Computed values

CrFeGaC [P3̄m1, #164] by DFT (r2SCAN) => volume 11.3 Å³ per atom
Hf₃IrN [Cmcm, #63] by DFT (r2SCAN) => volume 16.3 Å³ per atom
Y2Co2Ru [C2/c] by DFT (r2SCAN) => volume 18.5 Å³ per atom
Pt2FeAl [I4/mmm] by DFT (r2SCAN) => volume 14.1 Å³ per atom
Ti5MoPt4 [P4/mmm] by DFT (r2SCAN) => volume 15.7 Å³ per atom
C₂H₆F₃NOSi [P2₁/c, #14] by r²SCAN+rVV10 => volume 9.6 Å³ per atom; vs experiment: volume 10.52 Å³/atom (133 K, diffraction)
Al₂Se₂BrCl [Cm, #8] by r²SCAN+rVV10 => volume 27.1 Å³ per atom
CsSrVSe₄ [P2₁/m, #11] by r²SCAN+rVV10 => volume 31.5 Å³ per atom